Na3SmBr6 (R-3): theory against experiment

### Lattice constant c
| source | value | notes |
|---|---|---|
| PBEsol | 20.22 Å | calculated |
| experiment | 19.989 Å | single crystal, single-crystal XRD |

### Lattice constant a
| source | value | notes |
|---|---|---|
| PBEsol | 7.377 Å | calculated |
| experiment | 7.408 Å | single crystal, single-crystal XRD |